ZnCdGe2P2As2 [C2, no. 5]
functional: r²SCAN
average volume per atom: 22 A^3/atom

LiCuNb2Se6 [R3]
functional: r²SCAN
average volume per atom: 22 A^3/atom

V2WNi [P4/mmm, no. 123]
functional: HSE
average volume per atom: 13 A^3/atom

barium metastannate [C2/c, no. 15]
functional: MACE-MPA-0+D3(BJ) (machine-learned potential)
average volume per atom: 17 A^3/atom
measured: BaSnO3 (Pm-3m): volume 13.87 Å³/atom (diffraction)

SrTlO2Br [P21/m, no. 11]
functional: HSE
average volume per atom: 25 A^3/atom

Ca2Pd3Pt3Al4 [Cmmm, no. 65]
functional: HSEsol
average volume per atom: 17 A^3/atom

ZrTiS4 [P2/m]
functional: rev-vdW-DF2
average volume per atom: 21 A^3/atom

TiNb2Ru6Al3 [Immm, no. 71]
functional: r²SCAN
average volume per atom: 14 A^3/atom

Sc10SbAs7Se2 [Pm, no. 6]
functional: PET-OMAD-S (machine-learned potential)
average volume per atom: 20 A^3/atom

Ca2MgPd2 [Immm, no. 71]
functional: SevenNet-l3i5 (machine-learned potential)
average volume per atom: 23 A^3/atom

KCl2F [P4/mmm, no. 123]
functional: HSE
average volume per atom: 25 A^3/atom

Y2FeAl6 [Fm-3m, no. 225]
functional: r²SCAN
remark: doubtful
average volume per atom: 18 A^3/atom

K2SrZn2Se2S2 [Cm, no. 8]
functional: r²SCAN
average volume per atom: 27 A^3/atom

ZrBi [P4/nmm, no. 129]
functional: r²SCAN
average volume per atom: 26 A^3/atom
measured: ZrBi (Cmcm): volume 24.80 Å³/atom (293 K, diffraction)

CsMgKTe2 [C2/m]
functional: GGA-PBEsol
average volume per atom: 42 A^3/atom

LuScH2O2Se2 [Pm]
functional: GGA-PBEsol
average volume per atom: 15 A^3/atom